We ran r²SCAN on rhombohedral Ta₅W₂C₇ (R3̄m) (at 2.5 GPa) and found that its average volume per atom is 10.8 Å³/atom.
We ran CHGNet 0.3.0 (machine-learned potential) on anatase titanium dioxide and found that its average volume per atom is 11.7 Å³/atom. As measured, TiO2 (I41/amd) has a volume of 11.17 Å³/atom (diffraction).
When akimotoite (magnesium metasilicate) is calculated with MS2, the average volume per atom is 8.8 Å³/atom. As measured, MgSiO3 (R-3) has a volume of 8.75 Å³/atom (diffraction).
When trigonal Ta₂NbCrN₄ (P3m1) (+1.2% biaxial strain in the (0001) plane) is calculated with AM05 (remark: doubtful), the average volume per atom is 12.2 Å³/atom.